monoclinic PdRh<sub>2</sub>Ca<sub>8</sub> [Cm] / DFT (r2SCAN) / n(Rh 4d) per atom summed over filled states: 9.1 / band center ε_4d − E<sub>F</sub> of occupied Rh states: -1.80 eV / n(Pd 4d) per atom summed over filled states: 9.7 / band center ε_4d − E<sub>F</sub> of occupied Pd states: -2.86 eV
Ca4MgIr [C2/c] / DFT (r2SCAN) / bandwidth of hyperbolic dispersion: 0.00 eV / mean ε2 over 800–2500 nm (interband only, no Drude term): 33
tetragonal Ni<sub>2</sub>MnCr [I4/mmm] / DFT (r2SCAN) / shear modulus μ: 102 GPa / modulus of elasticity: 251 GPa / Poisson's ratio σ: 0.24 / ρ<sub>calc</sub>: 7.94 g/cm³ / B: 158 GPa / universal anisotropy index A^U: 0.87
orthorhombic IrMg<sub>2</sub>La [Cmcm] / DFT (r2SCAN) / B<sub>0</sub>: 63 GPa
cubic PdRh<sub>7</sub> [Fm-3m] / DFT (r2SCAN) / ⟨q<sub>Bader</sub>⟩(Rh): 0.01 e / ⟨q<sub>Bader</sub>⟩(Pd): -0.04 e
hexagonal Zn<sub>5</sub>Sc [P6/mmm] / DFT (r2SCAN) / main component V<sub>zz</sub> of the EFG tensor at Sc: 1.54 ×10²¹ V/m² / asymmetry parameter of the electric field gradient at Sc: 0.00 / abs(C<sub>Q</sub>) for Sc: 8.17 MHz / highest ν<sub>NQR</sub>(Sc): 1.75 MHz
monoclinic HgRbBrF<sub>2</sub> [P2<sub>1</sub>/m] / r2SCAN+rVV10 / electron effective mass: 0.58 m_0
tetragonal OsCeSi<sub>3</sub> [I4mm] / DFT (r2SCAN) / size of the spin moment per cerium atom with spin-orbit interaction included: 0.62 μ_B
orthorhombic BaUO<sub>4</sub> (barium uranate) [Pbcm] / DFT (r2SCAN) / B<sub>0</sub>: 100 GPa
rhombohedral SrCa<sub>6</sub>O<sub>17</sub>P<sub>4</sub> [R-3m] / r2SCAN + spin-orbit coupling / valence-band spin-splitting energy: 0.00 meV / linear-in-k valence-band spin-splitting parameter: 0.00 eV Å / energy separation of the spin-split conduction bands: 0.00 meV / spin-splitting strength α in the conduction band: 0.00 eV Å
tetragonal Sr<sub>2</sub>BaSbN [P4/mmm] / r2SCAN+rVV10 / 5d-projected local density of states at the Fermi level per eV per barium atom: 0.015 / 4d-projected local density of states at the Fermi level per eV per strontium atom: 0.007 / 5s-projected local density of states at the Fermi level per eV per antimony atom: 0.00 / 5p-projected local density of states at the Fermi level per eV per antimony atom: 0.001 / 2p-projected local density of states at the Fermi level per eV per nitrogen atom: 0.074
tetragonal Pt<sub>2</sub>LaAs<sub>2</sub> [I4/mmm] / DFT (r2SCAN) / 5d-projected local density of states at the Fermi level per eV per lanthanum atom: 0.47 / 4f-projected local density of states at the Fermi level per eV per lanthanum atom: 0.14 / 5d-projected local density of states at the Fermi level per eV per platinum atom: 0.35 / 4s-projected local density of states at the Fermi level per eV per arsenic atom: 0.054 / 4p-projected local density of states at the Fermi level per eV per arsenic atom: 0.38
tetragonal PdKPS<sub>4</sub> [P4<sub>2</sub>/mnm] / r2SCAN+rVV10 / stiffness coefficient c<sub>11</sub>: 35.6 GPa / stiffness coefficient c<sub>12</sub>: 30.6 GPa / stiffness coefficient c<sub>13</sub>: 9.5 GPa / stiffness coefficient c<sub>33</sub>: 22.9 GPa / stiffness coefficient c<sub>44</sub>: 3.8 GPa / stiffness coefficient c<sub>66</sub>: 26.9 GPa
monoclinic Bi<sub>3</sub>ScBa<sub>3</sub> [P2<sub>1</sub>/c] / r2SCAN+rVV10 / formation energy relative to the convex hull: 0.0 meV per atom / E<sub>coh</sub>: 3.76 eV/atom / ρ<sub>calc</sub>: 6.08 g/cm³ / formation energy with SOC: -1.095 eV/atom
tetragonal PdCo<sub>2</sub>Ti<sub>2</sub> [P4/mbm] / DFT (r2SCAN) / average QTAIM atomic volume of Ti: 9.7 Å³ / average QTAIM atomic volume of Co: 14.7 Å³ / average QTAIM atomic volume of Pd: 19.1 Å³
triclinic Mo<sub>2</sub>W<sub>4</sub>V [P-1] / DFT (r2SCAN) / 400–700 nm absorption cross section per volume of a sphere in water in the small-particle limit: 10 μm²/μm³ / 700–1350 nm absorption cross section per volume of a sphere in water in the small-particle limit: 4.2 μm²/μm³
orthorhombic GaAuPdMg [Pmmm] / DFT (r2SCAN) / 400–700 nm absorption cross section per volume of a sphere in water in the small-particle limit: 24 μm²/μm³ / 700–1350 nm absorption cross section per volume of a sphere in water in the small-particle limit: 3.4 μm²/μm³
Mo2B3 [Cmcm] / DFT (r2SCAN) / B<sub>0</sub>: 319 GPa
monoclinic AlMnTeO6 [C2/c] / r2SCAN+U / K/μ: 2.00 / longitudinal wave velocity: 7.09 km/s / shear wave velocity: 3.89 km/s / average sound speed v<sub>avg</sub>: 4.33 km/s / Debye temp.: 593 K / theoretical minimum κ<sub>L</sub>: 1.7 W/m-K
orthorhombic ScBiBa<sub>2</sub>O<sub>5</sub> [Cmc2<sub>1</sub>] / r2SCAN shifted to the HSE06 gap / refractive index extrapolated to infinite wavelength: 2.14 / ε<sub>∞</sub>: 4.57 / index of refraction at 589 nm: 2.21 / birefringence in the long-wavelength limit: 0.081 / double refraction for 589 nm light: 0.089 / ν<sub>d</sub>: 20
orthorhombic Au<sub>2</sub>Si [Pna2<sub>1</sub>] / DFT (r2SCAN) / shortest Au–Si distance: 2.47 angstrom
monoclinic Sc<sub>5</sub>LaSb<sub>6</sub> [C2/m] / r2SCAN+rVV10 / unscreened free-electron (Drude) plasma energy: 2.43 eV / lowest plasmon energy ħω_pl: 15.08 eV / solar absorptance of an opaque sample: 56 % / luminous transmittance of a 10 nm thick film: 29 % / bandwidth of hyperbolic dispersion: 0.00 eV / mean ε2 over 800–2500 nm (interband only, no Drude term): 12
hexagonal Sn<sub>4</sub>Rh<sub>6</sub>Sc [P-6m2] / DFT (r2SCAN) / unscreened plasma frequency: 3.04 eV / root mean square (RMS) electron velocity on the Fermi surface: 4.06 ×10⁵ m/s / resistivity–mean free path product (ρλ): 23.1 ×10⁻¹⁶ Ω m² / minimum unscreened plasma frequency: 2.90 eV / maximum plasma frequency: 3.30 eV / resistivity × MFP along the best axis: 21.1 ×10⁻¹⁶ Ω m²
monoclinic CrMoSi<sub>4</sub> [C2/m] / DFT (r2SCAN) / real part of the dielectric constant at a wavelength of 633 nm: 23 / imaginary dielectric function ε<sub>2</sub>(633 nm): 9.3
orthorhombic PdSeO<sub>3</sub> (palladium selenite) [Pnma] / hybrid DFT (HSE06) / calculated bandgap: 2.8 eV; vs measured: PdSeO3 (P21/m): optical gap = 2.71 eV (nanostructure, 2 layers, UV-vis absorption)
monoclinic BaTeF<sub>6</sub> [C2/m] / r2SCAN shifted to the HSE06 gap + spin-orbit coupling / energy at which direct absorption first reaches 1 per micrometre: 5.22 eV / calculated absorption onset relative to the band gap: 0.00 eV / energy at which direct absorption first reaches 10 per micrometre: 5.29 eV / direct optical absorption coefficient α at λ = 589 nm: 0.00 per μm / ideal PCE at 0.5 μm absorber thickness (direct transitions only): 0.0 %
hexagonal CuPdIrMg<sub>3</sub>Y<sub>3</sub> [P-6] / DFT (r2SCAN) / heat of formation: -0.6 eV/atom
K2BaCu(NO2)6 [Fmmm] / DFT (r2SCAN) / hole effective mass along the c axis: 1.4 m_0 / hole eff. mass (b direction): 22 m_0
tetragonal IrCo<sub>2</sub>V<sub>2</sub> [P4/mbm] / DFT (r2SCAN) / shortest V–Co distance: 2.31 angstrom / shortest Co–Ir distance: 2.59 angstrom
monoclinic Ag3CeF7 [Cm] / DFT (r2SCAN) / energy separation between the two highest valence bands: 0.02 eV
monoclinic Al<sub>5</sub>Zn<sub>2</sub>Hf<sub>4</sub> [P2/m] / DFT (r2SCAN) / mean atomic volume: 18 Å3/atom
KMgPO4·H2O [Pmn21] / hybrid DFT (HSE06) / calculated bandgap: 7.0 eV